Simulation summary

| crystal | space group | system | method | result | expt. |
|---|---|---|---|---|---|
| Ga₆PAs₅ | P3m1, no. 156 | (101̄0) biaxial strain, ε = -2.4% | PBE0@PBE | calculated smallest direct gap 1.792 eV | - |
| GaScN₂ | P3m1, no. 156 | (112̄0) biaxial strain, ε = +1.5% | DFT (PBEsol) | calculated smallest direct gap 2.164 eV | - |
| WSe₃ | P4/ncc, no. 130 | (001) biaxial strain, ε = -0.5% | r2SCAN+D3(BJ) | calculated smallest direct gap 0.584 eV | - |
| 2H-MoSe₂ | - | under 1 GPa | DFT (r2SCAN) | calculated smallest direct gap 1.523 eV | MoSe2 (P63/mmc) at ambient pressure: smallest direct gap 1.47 eV (single crystal, optical absorption) |
| HfZrGe2O8 | I-4m2 | on the lattice of HfZrSi2O8 | DFT (r2SCAN) | calculated smallest direct gap 5.691 eV | - |
| In2GaAl2P5 | Cm | +2.25% biaxial strain in the (100) plane | HSE06@PBE | calculated smallest direct gap 2.164 eV | - |
| ZrSi2N4 | Pm | - | GFN1-xTB (tight binding) | calculated smallest direct gap 1.387 eV | - |
| rutile TiO₂ | - | - | DFT (LDA) | calculated smallest direct gap 1.816 eV | smallest direct gap 3.2 eV (rutile) |
| BaPbSn2O6 | Amm2 | - | GW (G0W0@PBE) | calculated smallest direct gap 2.326 eV | - |
| BAlNAs | Pmc2₁, no. 26 | with the lattice vectors of BAlNP | r2SCAN+D3(BJ) | calculated smallest direct gap 0.950 eV | - |
| HgZnSTe | P3m1 | +0.75% biaxial strain in the (0001) plane | hybrid DFT (HSE06) | calculated smallest direct gap 0.595 eV | - |
| rhombohedral TiBaO₃ | - | (0001) biaxial strain, ε = +2% | rSCAN | calculated smallest direct gap 3.662 eV | unstrained TiBaO3 (tetragonal, P4mm): smallest direct gap 3.13 eV (single crystal, 298 K, from k^2 extrapolation, optical absorption edge) |
| SnGe₇Te₈ | Cm, no. 8 | - | optB88-vdW | calculated smallest direct gap 0.629 eV | - |
| In3GaSe3S | P3m1 | +2% biaxial strain in the (0001) plane, other dimensions held | hybrid DFT (HSE06) | calculated smallest direct gap 0.848 eV | - |
| Al₂In₆P₇As | P3m1, no. 156 | - | DFT (PBEsol) | calculated smallest direct gap 0.945 eV | - |
| HfO2 | I41/amd | on the lattice of TiO2 | DFT (PBE) | calculated smallest direct gap 4.763 eV | unstrained HfO2 (monoclinic, P21/c): smallest direct gap 5.61 eV (powder, 300 K, diffuse reflectance) |
| SnZnO₂ | I4mm, no. 107 | - | HSE06@PBE | calculated smallest direct gap 2.050 eV | - |
| Sc2Ge2Te5 | P-3m1 | - | GW (G0W0@PBE) | calculated smallest direct gap 1.029 eV | - |
| rutile GeO2 | P42/mnm | started as Pnnm | PBE0 | calculated smallest direct gap 3.524 eV; energy relative to the rutile structure 0.000 meV/atom | band gap 4.68 eV (rutile) |
| SnHfS₃Se | P3m1, no. 156 | +2.4% strain along [11̄00], no Poisson relaxation | GW (G0W0@LDA) | calculated smallest direct gap 1.788 eV | - |
| HfCdSb₂ | R3m, no. 160 | under 1 GPa | DFT (LDA) | calculated smallest direct gap 1.189 eV | - |
| Al₂GaAs₃ | P3m1, no. 156 | [11̄00] axis strained uniaxially by -0.8% | DFT (LDA) | calculated smallest direct gap 1.105 eV | - |
| alpha-AlLiO₂ | - | (0001) biaxial strain, ε = -2.4% | PBEsol+D3 | calculated smallest direct gap 7.029 eV | - |
| LiNaAs₂F₁₂ | R3̄m, no. 166 | under 4.5 GPa | HSE06@PBE | calculated smallest direct gap 7.529 eV | - |